Q: What does HSE06 hybrid DFT give for TmAgTe2 in P3m1 (remark: 4f levels left out)?
A: The theoretical E_g (direct) is 2.54 eV and the theoretical E_g (with SOC) is 1.44 eV.

Task: estimate the HSE06 hybrid DFT result for Ra4Ba4PtHf7O24 in P3m1.
Answer: theoretical E_g (direct) 4.27 eV and theoretical E_g (with SOC) 4.17 eV

Task: estimate the HSE06 hybrid DFT result for KAlTe2 in I4/mcm.
Answer: theoretical E_g (direct) 2.55 eV

Task: estimate the HSE06 hybrid DFT result for AlGeO3 in C2/m.
Answer: theoretical E_g (direct) 6.22 eV, ρ_calc 4.64 g/cm3 and energy above the lowest-energy combination of other phases 15 meV atom⁻¹

Q: What does B3LYP give for titania (TiO2) in C2/m?
A: The theoretical E_g (direct) is 4.56 eV, the ρ_calc is 3.06 g/cm3 and the energy above the lowest-energy combination of other phases is 83 meV atom⁻¹.
Experiment gives TiO2 (anatase, I41/amd) a smallest direct gap of 3.98 eV (experiment quoted from earlier work). Experiment gives TiO2 (rutile, P42/mnm) a density of 4260 kg/m³, or 4.26 g/cm³ (298 K).

Q: What does HSEsol give for ordered Mg0.25Cd0.75Te in Amm2?
A: The theoretical E_g (direct) is 1.83 eV, the theoretical E_g (with SOC) is 1.54 eV, the ρ_calc is 5.34 g/cm3 and the energy above the lowest-energy combination of other phases is 2 meV atom⁻¹.

Task: estimate the HSE06 hybrid DFT result for LiNiO2 in C2/m.
Answer: theoretical E_g (direct) 2.67 eV and ρ_calc 4.89 g/cm3
In the lab, LiNiO2 (R-3m) shows a band gap of 0.4 eV (powder). In the lab, LiNiO2 (rhombohedral CsCl2I type, R-3m) shows a density of 4.81 g/cm³.

Task: estimate the HSE06 hybrid DFT result for BiRe4S8Br2 in P-1.
Answer: theoretical E_g (direct) 1.89 eV

Q: What does r2SCANh give for Na2InIrS4 in R-3m?
A: The theoretical E_g (direct) is 2.49 eV, the ρ_calc is 5.24 g/cm3 and the energy above the lowest-energy combination of other phases is 20 meV atom⁻¹.

Task: estimate the HSE06 hybrid DFT result for RbTaTeO6 in Imma.
Answer: theoretical E_g (direct) 4.56 eV

Q: What does r2SCANh give for La6Ag3ZnIn3Se16 in R3c?
A: The theoretical E_g (direct) is 2.73 eV, the ρ_calc is 5.98 g/cm3 and the energy above the lowest-energy combination of other phases is 54 meV atom⁻¹.

Q: What does optB86b-vdW give for BaMg3BiSb2Te in P-3m1?
A: The theoretical E_g (direct) is 0.27 eV.

Task: estimate the HSE06 hybrid DFT result for Rb2PtAs2 in Cmcm.
Answer: theoretical E_g (direct) 1.19 eV

Q: What does HSE06+D3 give for boron monosulfide (BS) in P-3m1?
A: The theoretical E_g (direct) is 4.19 eV, the ρ_calc is 2.67 g/cm3 and the energy above the lowest-energy combination of other phases is -82 meV atom⁻¹.

Task: estimate the HSE06 hybrid DFT result for NaLu3Si2O9 in P21/c.
Answer: theoretical E_g (direct) 5.76 eV

Task: estimate the HSE06 hybrid DFT result for alpha-dysprosium(III) sulfide (remark: 4f levels left out).
Answer: theoretical E_g (direct) 1.52 eV
As measured, Dy2S3 (Pnma) has a band gap of 1.77 eV (orthorhombic).